* orthorhombic AgHfInS4 (Imma): r2SCAN B/G 3.22, longitudinal speed of sound 4.31 km/s, transverse elastic wave velocity v_t 2.02 km/s, average sound velocity 2.27 km/s, characteristic Debye temperature Θ 240 K, minimum lattice thermal conductivity 0.58 W/(m K)
* cubic Ca3Ge4Rh4 (I-43m): r2SCAN (remark: metallic, and in good metals electrons carry most of the heat) B/G 2.73, longitudinal speed of sound 5.14 km/s, transverse elastic wave velocity v_t 2.55 km/s, average sound velocity 2.87 km/s, characteristic Debye temperature Θ 316 K, minimum lattice thermal conductivity 0.78 W/(m K)
* tetragonal GaMnO6Rh (P4_2nm): r²SCAN+U B/G 2.16, longitudinal speed of sound 7.85 km/s, transverse elastic wave velocity v_t 4.20 km/s, average sound velocity 4.69 km/s, characteristic Debye temperature Θ 651 K, minimum lattice thermal conductivity 2.0 W/(m K)
* tetragonal HfO2 (hafnium oxide) (P4_2/nmc): r2SCAN B/G 3.16, longitudinal speed of sound 5.22 km/s, transverse elastic wave velocity v_t 2.46 km/s, average sound velocity 2.77 km/s, characteristic Debye temperature Θ 370 K, minimum lattice thermal conductivity 1.1 W/(m K) [lab value: HfO2 (P21/c): Debye temperature = 484 K (polycrystal, from elastic constants, from sonic-resonance elastic moduli)]
* triclinic I4O20Tl2U3 (P-1): r2SCAN B/G 1.54, longitudinal speed of sound 2.61 km/s, transverse elastic wave velocity v_t 1.54 km/s, average sound velocity 1.71 km/s, characteristic Debye temperature Θ 197 K, minimum lattice thermal conductivity 0.47 W/(m K)
* Sr2MgGa2As4 (C2/m): r2SCAN B/G 1.92, longitudinal speed of sound 4.18 km/s, transverse elastic wave velocity v_t 2.32 km/s, average sound velocity 2.58 km/s, characteristic Debye temperature Θ 266 K, minimum lattice thermal conductivity 0.59 W/(m K)
* monoclinic O9Se2V2 (P2_1/c): r2SCAN B/G 1.63, longitudinal speed of sound 4.62 km/s, transverse elastic wave velocity v_t 2.69 km/s, average sound velocity 2.98 km/s, characteristic Debye temperature Θ 374 K, minimum lattice thermal conductivity 0.99 W/(m K)
* triclinic GaS2 (P-1): r²SCAN+rVV10 B/G 1.63, longitudinal speed of sound 3.74 km/s, transverse elastic wave velocity v_t 2.17 km/s, average sound velocity 2.41 km/s, characteristic Debye temperature Θ 255 K, minimum lattice thermal conductivity 0.57 W/(m K)
* SrRhPdAl5 (Imm2): r2SCAN (remark: metallic, and in good metals electrons carry most of the heat) B/G 1.91, longitudinal speed of sound 5.34 km/s, transverse elastic wave velocity v_t 2.97 km/s, average sound velocity 3.30 km/s, characteristic Debye temperature Θ 370 K, minimum lattice thermal conductivity 0.89 W/(m K)
* triclinic C12H20Cl8N2Ni3O2 (P-1): r²SCAN+rVV10 B/G 2.13, longitudinal speed of sound 3.90 km/s, transverse elastic wave velocity v_t 2.09 km/s, average sound velocity 2.34 km/s, characteristic Debye temperature Θ 307 K, minimum lattice thermal conductivity 0.88 W/(m K)
* Y3Rh7P2 (Cmmm): r2SCAN (remark: metallic, and in good metals electrons carry most of the heat) B/G 2.83, longitudinal speed of sound 5.35 km/s, transverse elastic wave velocity v_t 2.62 km/s, average sound velocity 2.95 km/s, characteristic Debye temperature Θ 343 K, minimum lattice thermal conductivity 0.90 W/(m K)
* hexagonal CaGaPd2 (P6_3/mmc): r2SCAN (remark: metallic, and in good metals electrons carry most of the heat) B/G 2.06, longitudinal speed of sound 3.95 km/s, transverse elastic wave velocity v_t 2.15 km/s, average sound velocity 2.39 km/s, characteristic Debye temperature Θ 266 K, minimum lattice thermal conductivity 0.64 W/(m K)
* hexagonal MoS2Se2W (P-6m2): r²SCAN+rVV10 B/G 1.42, longitudinal speed of sound 3.86 km/s, transverse elastic wave velocity v_t 2.33 km/s, average sound velocity 2.57 km/s, characteristic Debye temperature Θ 285 K, minimum lattice thermal conductivity 0.66 W/(m K)
* rhombohedral CuFeO8P2 (R3): r²SCAN+U B/G 2.90, longitudinal speed of sound 7.29 km/s, transverse elastic wave velocity v_t 3.54 km/s, average sound velocity 3.98 km/s, characteristic Debye temperature Θ 521 K, minimum lattice thermal conductivity 1.5 W/(m K)
* tetragonal InMgPt6 (P4/mmm): r2SCAN (remark: metallic, and in good metals electrons carry most of the heat) B/G 2.75, longitudinal speed of sound 4.27 km/s, transverse elastic wave velocity v_t 2.12 km/s, average sound velocity 2.37 km/s, characteristic Debye temperature Θ 283 K, minimum lattice thermal conductivity 0.76 W/(m K)
* monoclinic Ni2O9V4 (Cc): r²SCAN+U B/G 2.38, longitudinal speed of sound 7.95 km/s, transverse elastic wave velocity v_t 4.12 km/s, average sound velocity 4.62 km/s, characteristic Debye temperature Θ 641 K, minimum lattice thermal conductivity 2.0 W/(m K)
* tetragonal AsNa2RbS4 (I-42m): r²SCAN+rVV10 B/G 2.59, longitudinal speed of sound 3.82 km/s, transverse elastic wave velocity v_t 1.93 km/s, average sound velocity 2.16 km/s, characteristic Debye temperature Θ 216 K, minimum lattice thermal conductivity 0.48 W/(m K)
* rhombohedral AgBa6PdRh2 (R3): r2SCAN (remark: metallic, and in good metals electrons carry most of the heat) B/G 2.90, longitudinal speed of sound 2.57 km/s, transverse elastic wave velocity v_t 1.25 km/s, average sound velocity 1.41 km/s, characteristic Debye temperature Θ 123 K, minimum lattice thermal conductivity 0.24 W/(m K)
* cubic La12Ni6Si (Im-3): r2SCAN (remark: metallic, and in good metals electrons carry most of the heat) B/G 4.68, longitudinal speed of sound 2.78 km/s, transverse elastic wave velocity v_t 1.13 km/s, average sound velocity 1.28 km/s, characteristic Debye temperature Θ 127 K, minimum lattice thermal conductivity 0.31 W/(m K)
* ScZn11 (I41/amd): r2SCAN (remark: metallic, and in good metals electrons carry most of the heat) B/G 2.27, longitudinal speed of sound 4.66 km/s, transverse elastic wave velocity v_t 2.46 km/s, average sound velocity 2.75 km/s, characteristic Debye temperature Θ 332 K, minimum lattice thermal conductivity 0.88 W/(m K)
* YPd6Sn (P4/mmm): r2SCAN (remark: metallic, and in good metals electrons carry most of the heat) B/G 2.52, longitudinal speed of sound 4.67 km/s, transverse elastic wave velocity v_t 2.38 km/s, average sound velocity 2.66 km/s, characteristic Debye temperature Θ 311 K, minimum lattice thermal conductivity 0.81 W/(m K)
* anti-ThCr2Si2-type BiEr2O2 (I4/mmm): r2SCAN (remark: metallic, and in good metals electrons carry most of the heat) B/G 2.11, longitudinal speed of sound 3.66 km/s, transverse elastic wave velocity v_t 1.97 km/s, average sound velocity 2.20 km/s, characteristic Debye temperature Θ 244 K, minimum lattice thermal conductivity 0.58 W/(m K)
* Sr3LaRh8 (R3m): r2SCAN (remark: metallic, and in good metals electrons carry most of the heat) B/G 2.99, longitudinal speed of sound 4.48 km/s, transverse elastic wave velocity v_t 2.16 km/s, average sound velocity 2.43 km/s, characteristic Debye temperature Θ 271 K, minimum lattice thermal conductivity 0.69 W/(m K)
* trigonal Al2Au2MgY (P-3m1): r2SCAN (remark: metallic, and in good metals electrons carry most of the heat) B/G 2.17, longitudinal speed of sound 4.36 km/s, transverse elastic wave velocity v_t 2.33 km/s, average sound velocity 2.60 km/s, characteristic Debye temperature Θ 288 K, minimum lattice thermal conductivity 0.70 W/(m K)
* AgZn4Ga (C2/m): r2SCAN (remark: metallic, and in good metals electrons carry most of the heat) B/G 3.18, longitudinal speed of sound 3.54 km/s, transverse elastic wave velocity v_t 1.67 km/s, average sound velocity 1.87 km/s, characteristic Debye temperature Θ 223 K, minimum lattice thermal conductivity 0.61 W/(m K)
* triclinic F6NbV (P-1): r²SCAN+U B/G 0.88, longitudinal speed of sound 3.22 km/s, transverse elastic wave velocity v_t 2.16 km/s, average sound velocity 2.36 km/s, characteristic Debye temperature Θ 289 K, minimum lattice thermal conductivity 0.71 W/(m K)
* triclinic C12H10O2 (P-1): r²SCAN+rVV10 B/G 2.03, longitudinal speed of sound 3.98 km/s, transverse elastic wave velocity v_t 2.17 km/s, average sound velocity 2.42 km/s, characteristic Debye temperature Θ 352 K, minimum lattice thermal conductivity 1.1 W/(m K)
* Ba6Rh2As (C2/m): r²SCAN+rVV10 (remark: metallic, and in good metals electrons carry most of the heat) B/G 3.09, longitudinal speed of sound 2.60 km/s, transverse elastic wave velocity v_t 1.24 km/s, average sound velocity 1.39 km/s, characteristic Debye temperature Θ 124 K, minimum lattice thermal conductivity 0.25 W/(m K)
* orthorhombic C12H20Si2 (C222_1): r²SCAN+rVV10 B/G 2.39, longitudinal speed of sound 3.60 km/s, transverse elastic wave velocity v_t 1.86 km/s, average sound velocity 2.09 km/s, characteristic Debye temperature Θ 294 K, minimum lattice thermal conductivity 0.92 W/(m K)
* tetragonal MnRu3V2 (P4/mmm): r2SCAN (remark: metallic, and in good metals electrons carry most of the heat) B/G 2.01, longitudinal speed of sound 6.30 km/s, transverse elastic wave velocity v_t 3.45 km/s, average sound velocity 3.85 km/s, characteristic Debye temperature Θ 479 K, minimum lattice thermal conductivity 1.3 W/(m K)
* monoclinic CoN3Sr (C2/m): r2SCAN B/G 3.38, longitudinal speed of sound 4.41 km/s, transverse elastic wave velocity v_t 2.03 km/s, average sound velocity 2.29 km/s, characteristic Debye temperature Θ 267 K, minimum lattice thermal conductivity 0.72 W/(m K)
* tetragonal Ca4SbSi (P4/mmm): r2SCAN (remark: metallic, and in good metals electrons carry most of the heat) B/G 1.58, longitudinal speed of sound 5.15 km/s, transverse elastic wave velocity v_t 3.02 km/s, average sound velocity 3.35 km/s, characteristic Debye temperature Θ 314 K, minimum lattice thermal conductivity 0.62 W/(m K)